## Si<sub>4</sub>C<sub>3</sub>Ge (Amm2, orthorhombic)
PBE results
DOS within ~0.2 eV of E<sub>F</sub>: 0.104 states/eV per atom

## KBiTi<sub>2</sub>O<sub>6</sub> (Pmm2, orthorhombic)
LDA results
remark: doubtful
directional harmonic mean hole mass ⟨1/m<sub>h</sub>*⟩⁻¹: 1.469 m_e

## Zn3Ge2 (P4/mbm)
PET-OMat-S (machine-learned potential) results
average volume per atom: 18.6 Å³ per atom

## SrCuO<sub>2</sub> (Cmcm, orthorhombic), ε<sub>biax</sub> = -1.5% in the (001) plane
r²SCAN results
DOS within ~0.2 eV of E<sub>F</sub>: 0.171 states/eV per atom

## dhcp palladium
r²SCAN results
DOS within ~0.2 eV of E<sub>F</sub>: 2.126 states/eV per atom
mean Fermi velocity ⟨v<sub>F</sub>⟩: 2.363 10⁵ m/s
Voigt–Reuss–Hill shear modulus: 25.38 GPa
E<sub>VRH</sub>: 72.82 GPa
C11: 220.9 GPa
C12: 194.8 GPa
experiment: Pd (Fm-3m): Young's modulus 123 GPa (polycrystal, conventional grain size); Pd (fcc, Fm-3m): shear modulus 43.6 GPa

## LaScBr<sub>4</sub>Cl<sub>2</sub> (Pm, monoclinic), uniaxial ε_[001] = +1.5%, ε<sub>⊥</sub> = 0
PET-OMat-S+D3(BJ) (machine-learned potential) results
E(ε) − E(0): 0.408 meV atom⁻¹
stress along the uniaxial loading direction (positive for tension): 0.290 GPa

## Ag<sub>2</sub>Co<sub>7</sub>Sn<sub>3</sub> (P3m1, trigonal)
PBE results
total magnetic moment per atom: 0.69 μ_B/atom

## Ba2TiSnO6 (Fm-3m)
r2SCAN+rVV10 results
average volume per atom: 13.3 Å³ per atom

## ordered PbGe<sub>0.5</sub>Sn<sub>0.5</sub> (P3m1, trigonal)
PET-MAD-S 1.6 (machine-learned potential) results
bulk modulus B: 40 GPa

## PtPd<sub>2</sub>Ni<sub>3</sub>Si<sub>3</sub> (Pm, monoclinic), ε<sub>biax</sub> = +2% in the (001) plane
PBE results
d<sub>max</sub> from Pd to its first coordination shell: 2.978 Å
out-of-plane strain ε<sub>⊥</sub> for the (001) orientation: -2.585 %

## wurtzite CdS (P63mc), +1.2% biaxial strain in the (0001) plane
PBEsol results
remark: without LO-TO splitting
highest phonon wavenumber at q = 0 (without LO–TO splitting): 291 cm-1
experiment: CdS (F-43m): highest zone-centre phonon 246 cm⁻¹ (film, 4.1 nm, 100 K, in situ resonant Raman)

## ZrCo<sub>6</sub>Ge<sub>3</sub>Si<sub>3</sub> (P-6m2, hexagonal), (0001) plane strained biaxially by +2%, remaining dimensions unchanged
SevenNet-l3i5 (machine-learned potential) results
E(ε) − E(0): 11.79 meV atom⁻¹
mean in-plane normal stress in the tension-positive convention: 7.090 GPa

## copper iron tin sulphide (Fmm2, orthorhombic), uniaxial [100] strain of +1%
PBEsol results
computed bandgap energy: 0.00 eV
experiment: unstrained Cu2FeSnS4 (I-42m): band gap 1.3 eV

## ordered Ga<sub>0.75</sub>Al<sub>0.25</sub>P<sub>0.5</sub>As<sub>0.5</sub> (Pmm2, orthorhombic), uniaxial [001] strain of +1%
GFN1-xTB (tight binding) results
E(ε) − E(0): 0.414 meV atom⁻¹
stress along the uniaxial loading direction (positive for tension): 0.616 GPa

## rocksalt columbium carbide (Fm-3m, cubic)
PBE results
average volume per atom: 11.3 Å³ per atom
experiment: volume 11.16 Å³/atom (diffraction)

## SnZrO3 (P4mm)
SevenNet-l3i5 (machine-learned potential) results
energy relative to the Pm-3m phase: -98.96 meV atom⁻¹